First-principles data

crystal & symmetry & system & lab value & method & remark & result \\
\hline
monoclinic V2MnSr2O9 & P21, no. 4 & - & - & PBE+U & - & volume 14.3 Å³ per atom \\
hexagonal MoTiS4 & P-6m2, no. 187 & - & - & GFN1-xTB (tight binding) & doubtful: it relaxed to a cell whose proportions differ from the given one's by over 8% & volume 17.6 Å³ per atom \\
InAs & P4/mmm & on the lattice of InSb & - & r2SCAN & - & density of states within about 0.2 eV of the Fermi level 0.516 states/eV per atom \\
rock-salt TaC & Fm-3m & - & formation enthalpy = -143.6 kJ/mol (298 K) & PBEsol & - & formation energy -0.68 eV per atom \\
Pt2NI & P-4m2 & - & - & PBEsol & doubtful & lattice constant c 6.536 Å \\
InS & P-6m2 & - & InS (orthorhombic, Pnnm): smallest direct gap = 2.58 eV (single crystal, 10 K, optical absorption) & PBE0 & - & calculated smallest direct gap 2.144 eV \\
orthorhombic VLaLiAs2 & Pmmm, no. 47 & spin-restricted & - & LDA & - & density of states within about 0.4 eV of the Fermi level 0.882 states/eV per atom; energy relative to the ferromagnetic start 90.24 meV per V atom \\
AlBAs2 & I212121 & -3% uniaxial strain along [001], other dimensions held & - & MACE-MPA-0 (machine-learned potential) & - & energy relative to the unstrained cell 5.361 meV/atom; uniaxial stress, positive in tension -3.121 GPa \\
monoclinic SnGeSi10 & Cm, no. 8 & -1.2% isotropic strain within the (001) plane & - & PBEsol & - & lattice constant a 16.89 Å; lattice constant b 3.869 Å; lattice constant c 7.885 Å; density 3.125 g/cm³; mean distance to the nearest neighbour 2.363 Å; shortest distance from Si to its first shell of neighbours 2.340 Å \\
WSTe & R3m & -0.5% biaxial strain in the (0001) plane & - & r2SCAN+rVV10 & - & volume 21.4 Å³ per atom \\
orthorhombic Ga2In2SeTe3 & Pmm2, no. 25 & at p = 3 GPa & - & PBEsol & - & volume 24.6 Å³ per atom \\
monoclinic Zr2Hf3C2N3 & Cm, no. 8 & - & - & PET-OMAD-S (machine-learned potential) & - & lowest optical phonon at the zone centre (negative if imaginary) 121.3 cm⁻¹ \\
PtPdNi2Si4 & Pm & +0.8% biaxial strain in the (010) plane & - & MACE-MPA-0 (machine-learned potential) & - & energy relative to the unstrained cell 0.876 meV/atom; mean in-plane stress, positive in tension 1.305 GPa \\
LuScZr2O7 & Imma & - & - & PBEsol & - & volume 12.2 Å³ per atom \\
GeSSe & - & sheet, biaxially strained in plane by +1% & - & WC & doubtful: it includes the strain energy of another functional's geometry & energy relative to the unstrained cell 4.219 meV/atom \\
tetragonal CaPd5Se & P4/mmm, no. 123 & - & - & r2SCAN & - & lowest optical phonon at the zone centre (negative if imaginary) 83.81 cm⁻¹ \\
hexagonal Zn2SbI & P-6m2, no. 187 & - & - & PBEsol & - & volume 24.4 Å³ per atom \\
Ta4WN4Cl4 & P3m1 & at 4 GPa & - & vdW-DF-cx & - & calculated band gap 0.00 eV \\
monoclinic NbTa3CN3 & Cm, no. 8 & at p = 3 GPa & - & SCAN & - & density of states within about 0.2 eV of the Fermi level 0.277 states/eV per atom \\
tetragonal MgCaNH & I41md, no. 109 & -1.5% isotropic strain within the (100) plane & - & PBE & - & lattice constant c 9.967 Å; density 2.484 g/cm³; mean distance to the nearest neighbour 2.201 Å; shortest distance from Ca to its first shell of neighbours 2.287 Å; longest distance from Ca to its first shell of neighbours 2.657 Å; strain normal to the (100) plane 0.693 % \\
rhombohedral NaH6TeO6F & R3, no. 146 & under uniaxial strain of -2.4% in the [0001] direction & - & r2SCAN & - & calculated smallest direct gap 4.408 eV \\
orthorhombic Ni5Co4Fe2Mn & Pmmm, no. 47 & under uniaxial strain of +2.4% in the [001] direction & - & r2SCAN+rVV10 & - & net magnetic moment 1.61 μB per atom \\
orthorhombic In2BSbAs2 & Imm2, no. 44 & -1.5% isotropic strain within the (001) plane & - & PBEsol & - & longest distance from B to its first shell of neighbours 2.066 Å; strain normal to the (001) plane 1.329 % \\
rhombohedral BiKO2 & R-3m, no. 166 & at p = 7.5 GPa & - & HSE06@PBE & - & calculated band gap 1.90 eV \\
orthorhombic perovskite NbKO3 & - & -1.5% isotropic strain within the (100) plane & - & revPBE & - & calculated smallest direct gap 2.548 eV \\
tetragonal SnHfPb2O6 & P4/mmm, no. 123 & - & - & PBEsol & doubtful: it includes the strain energy of another functional's geometry & formation energy -1.99 eV per atom \\
trigonal NbInS2Se2 & P3m1, no. 156 & - & - & PBE & doubtful: it includes the strain energy of another functional's geometry & formation energy -0.46 eV per atom \\
rhombohedral Li9P2N & R-3m, no. 166 & -1.5% isotropic strain within the (10-10) plane & - & PBEsol & - & lowest optical phonon at the zone centre (negative if imaginary) -101.5 cm⁻¹; mean electronic relative permittivity 5.741; long-wavelength refractive index (mean over directions) 2.396 \\
monoclinic Ga2InSc3N6 & Cm, no. 8 & -0.75% isotropic strain within the (001) plane & - & PBEsol & - & energy relative to the unstrained cell 1.169 meV/atom; mean in-plane stress, positive in tension -2.384 GPa \\
MoSi & P213 & - & - & PBE & - & volume 14.5 Å³ per atom \\
HfZr3C2N2 & Cm & -1.5% biaxial strain in the (001) plane & - & PET-OMAD-S (machine-learned potential) & - & volume 11.9 Å³ per atom \\
monoclinic B8N7P & Pm, no. 6 & under uniaxial strain of -1.6% in the [010] direction & - & GFN1-xTB (tight binding) & - & energy relative to the unstrained cell 3.843 meV/atom; uniaxial stress, positive in tension -11.72 GPa \\